First-principles data

We ran hybrid DFT (HSE06) on Ca2 Hf1 N4 Ta1 (space group P2/m, #10) and found that its formation energy from the elements is -1.45 eV/atom. We ran hybrid DFT (HSE06) on Ba2 Cd1 O6 Te1 (space group R-3, #148) (+1.2% isotropic strain within the (0001) plane) and found that its calculated minimum direct band gap is 2.845 eV. When unstrained Ba2 Cd1 O6 Te1 (I4/m) is measured, the band gap is 3.3 eV (powder, diffuse reflectance). When Ti3Ag (space group Pm-3n) (-2% biaxial strain in the (001) plane) is calculated with WC, the mean density of states in a window of roughly ±0.2 eV centred on EF is 1.228 states/eV per atom. When Cu2Ge2STe3 (space group R3m) is calculated with DFT-PBEsol, the formation energy from the elements is -0.04 eV/atom.